chalcopyrite ZnSnAs₂ by PBE+D3 => bulk modulus B 60 GPa
Cu2H2OS (Pm) by PET-OMat-S+D3(BJ) (machine-learned potential) (remark: doubtful: it relaxed to a cell whose proportions differ from the given one's by over 8%) => mean atomic volume 11 A^3/atom
V (Im-3m), at 5 GPa by PBEsol => a-axis length 2.936 Å, theoretical density 6.685 g/cc, mean nearest-neighbour (NN) spacing 2.543 Å, shortest bond length from V to its first coordination sphere 2.543 Å, maximum distance from V to its first-shell neighbors 2.543 Å, relative volume variation -2.402 %; vs expt.: V (cubic, Im-3m) at ambient pressure: a = 3.02 Å, density = 6110 kg/m³ (298 K)
ordered Ge₀.₁₈₇₅Si₀.₈₁₂₅ (Cm, monoclinic), under uniaxial strain of +2% in the [100] direction by PBE => mean atomic volume 21 A^3/atom
NiAsSe₃ (C2/m, monoclinic) by rev-vdW-DF2 => mean atomic volume 21 A^3/atom
AgAlMo2O8 (P2/c) by PET-MAD-S 1.6 (machine-learned potential) => bulk modulus B 112 GPa
ordered LiCl₀.₂Br₀.₈ (I4/mmm, tetragonal) by PBEsol+D3 => mean atomic volume 19 A^3/atom
As (P6₃/mmc, hexagonal) by PBE+D3(BJ) => mean atomic volume 20 A^3/atom; vs expt.: As (R-3m): volume = 21.52 Å³/atom (299 K, diffraction)
NaAg₄Sn₂ (R3̄m, rhombohedral) by SevenNet-0 (machine-learned potential) => formation enthalpy -0.1 eV/atom
cubic perovskite SrTiO₃ by PBE => computed direct band gap 2.210 eV; vs expt.: smallest direct gap = 3.77 eV (cubic perovskite, single crystal, 300 K, spectroscopic ellipsometry)
LiBiO₃ (R3̄, rhombohedral) by r²SCAN => conduction-band effective mass 0.39 m0
NiAgCu2 (P4mm) by EAM (force field) => C44 55.73 GPa, Poisson's ratio (Hill) 0.381, longitudinal sound velocity vl (polycrystalline) 4.075 km s⁻¹, polycrystalline transverse sound velocity 1.785 km s⁻¹, Debye temperature (elastic) 253.1 K
MoSn₂S₂Se₄ (P3̄m1, trigonal), pressurized to 1.5 GPa by rev-vdW-DF2 => relative volume variation -3.894 %
Fe₃NiCr₈O₁₆ (P1, triclinic) by PBE+U => mean atomic volume 11 A^3/atom
BaSr2Ti3O9 (P-3m1), +2.25% biaxial strain in the (0001) plane, other dimensions held by r²SCAN (remark: doubtful: the result may have an error that comes from the set-up or the analysis) => harmonic average of the effective mass of holes over crystal directions 1.275 m0
LiBSe2 (P3m1), +3% biaxial strain in the (0001) plane by revPBE+D3(BJ) => lowest zone-center optical phonon frequency (negative if imaginary) 40.89 cm^-1